{"formula": "Pt3SSe5", "sg": "R3", "xc": "optB88-vdW", "V/N [A^3/atom]": 21.4}
{"formula": "ZnSiS3", "sg": "R-3", "xc": "DFT (LDA)", "remark": "doubtful: it relaxed to a cell whose proportions differ from the given one's by over 8%", "V/N [A^3/atom]": 16.5}
{"formula": "cubic HgTe", "sg": "F-43m", "case": "P = 6 GPa", "xc": "DFT (r2SCAN)", "V/N [A^3/atom]": 31.7, "experiment": "HgTe (F-43m) at ambient pressure: volume = 33.70 Å³/atom (diffraction)"}
{"formula": "KRb2Cl3", "sg": "P-3m1", "xc": "DFT (r2SCAN)", "V/N [A^3/atom]": 34.4}
{"formula": "Al3Cu3NbMo", "sg": "P4mm", "xc": "hybrid DFT (HSE06)", "V/N [A^3/atom]": 14.3}
{"formula": "AlTa2C MAX phase", "xc": "SevenNet-0 (machine-learned potential)", "V/N [A^3/atom]": 14.5}
{"formula": "Sc2SeS2", "sg": "Pm", "xc": "r2SCAN+D3(BJ)-ATM", "V/N [A^3/atom]": 22.5}
{"formula": "CoPdNi4", "sg": "P2/m", "xc": "r2SCAN+rVV10", "remark": "doubtful: the cells may be in different spin or electronic states, so their differences needn't come from the stated change", "V/N [A^3/atom]": 11.3}
{"formula": "Zr3SSe5", "sg": "P3m1", "case": "at 4 GPa", "xc": "rVV10", "V/N [A^3/atom]": 23.4}
{"formula": "Ga3PdIr2", "sg": "P4/mmm", "xc": "MS0", "V/N [A^3/atom]": 13.8}
{"formula": "In2Sb2S3Te3", "sg": "R-3m", "xc": "rVV10", "V/N [A^3/atom]": 28.1}
{"formula": "In3P2N", "sg": "P3m1", "xc": "DFT (r2SCAN)", "V/N [A^3/atom]": 22.2}
{"formula": "AgGaCl4", "sg": "I-4", "xc": "DFT (r2SCAN)", "V/N [A^3/atom]": 28.5}
{"formula": "PtGdInGe2", "sg": "I-4m2", "xc": "DFT (r2SCAN)", "V/N [A^3/atom]": 20.2}
{"formula": "ZrS2", "sg": "R-3m", "xc": "r2SCAN+D3(BJ)", "V/N [A^3/atom]": 22.9}
{"formula": "Si2GeC", "sg": "P-4m2", "xc": "PET-OMat-S (machine-learned potential)", "V/N [A^3/atom]": 15.3}